Computed values

| compound | space group | case | functional | remark | formation enthalpy [eV per atom] | experiment |
|---|---|---|---|---|---|---|
| fluorite-type Al2Cu | Fm-3m | - | vdW-DF-cx | - | -0.17 | Al2Cu (I4/mcm): formation enthalpy = -9.75 kcal/mol (298 K) |
| CaCoOS | Pmmm | - | DFT-PBE | - | -1.21 | - |
| O4 Si1 Sn1 | C2 | - | DFT (r2SCAN) | doubtful: it includes the strain energy of another functional's geometry | -2.22 | - |
| Ga3 N4 Sb1 | P4̄3m | - | DFT (LDA) | doubtful: it includes the strain energy of another functional's geometry | -0.17 | - |
| Co2 Fe3 Mn1 Pd2 | P4mm | - | PET-OMat-S (machine-learned potential) | - | -0.05 | - |
| Pd2Co2SeSTe2 | P3m1 | - | DFT-PBEsol | doubtful: it includes the strain energy of another functional's geometry | -0.20 | - |
| Bi1 Li1 S3 | R3̄c | - | DFT (r2SCAN) | doubtful: it includes the strain energy of another functional's geometry | -0.23 | - |
| zinc-blende AlAs | - | - | DFT-PBEsol | - | -0.44 | formation enthalpy = -120 kJ/mol (298 K, thermochemical tables) |
| B1 Na1 Pt3 | P6/mmm | - | DFT-PBE | - | -0.44 | - |
| rock-salt InN | Fm-3m | started as Cmcm | DFT-PBE | - | 0.30 | InN (wurtzite, P63mc): formation enthalpy = -4.6 kcal/mol (298 K) |
| C1 Fe2 Hf2 Ta2 | I4̄m2 | - | DFT-PBE | - | -0.34 | - |
| C2 Si1 Ti1 | P6₃mc | - | DFT-PBEsol | - | -0.12 | - |
| B3 MgO | - | - | WC | - | -2.67 | MgO (Fm-3m): formation enthalpy = -601.6 kJ/mol |
| Hg1 S2 Zn1 | P2 | - | DFT-PBE | doubtful: it includes the strain energy of another functional's geometry | -0.33 | - |
| Fe1 Ni1 | Pm3̄m | - | r2SCAN+rVV10 | - | 0.04 | - |
| In1 Ru2 Ti1 | P4/mmm | - | DFT-PBEsol | - | -0.38 | - |
| C3 Hf4 N1 | R3̄m | - | MACE-MPA-0 (machine-learned potential) | - | -1.27 | - |
| Co1 Ni2 Pd1 | P3m1 | - | DFT (r2SCAN) | doubtful: it includes the strain energy of another functional's geometry | 0.09 | - |
| C1 Hf1 N2 Zr2 | P3̄m1 | - | PET-OMat-S (machine-learned potential) | - | -1.57 | - |
| Bi2 Ga2 Ge1 S7 | P3̄m1 | - | rVV10 | - | -0.48 | - |
| Al3 As1 Ga3 P5 | Pmm2 | - | MACE-MPA-0 (machine-learned potential) | - | -0.51 | - |
| C3 Si5 | Amm2 | - | DFT-PBEsol | - | 0.44 | - |
| O4 Pb1 Sn3 | Cm | - | r2SCAN+rVV10 | - | -1.30 | - |
| PdPtGe2 | P4mm | - | DFT-PBE | doubtful: it includes the strain energy of another functional's geometry | -0.39 | - |
| Cu1 Mg1 O2 | Cmme | - | DFT (r2SCAN) | - | -1.86 | - |
| ScInN2 | R-3m | - | DFT-PBE | - | -0.78 | - |
| Y3Fe13Si2 | P6/mmm | - | DFT-PBE | - | -0.20 | - |
| Ge2 Sc2 Te5 | P3̄m1 | - | rev-vdW-DF2 | - | -0.69 | - |
| Al2 Ga1 Ni2 | P3m1 | - | PET-OMat-S (machine-learned potential) | - | -0.56 | - |
| S1 Se3 Ti1 W1 | P3m1 | - | PBE+D3(BJ) | - | -0.84 | - |
| GaSc5N6 | Cm | - | DFT-PBEsol | doubtful: it includes the strain energy of another functional's geometry | -1.66 | - |
| Ge1 Ni1 Pt3 Si3 | Pm | - | DFT-PBE | doubtful: it includes the strain energy of another functional's geometry | -0.57 | - |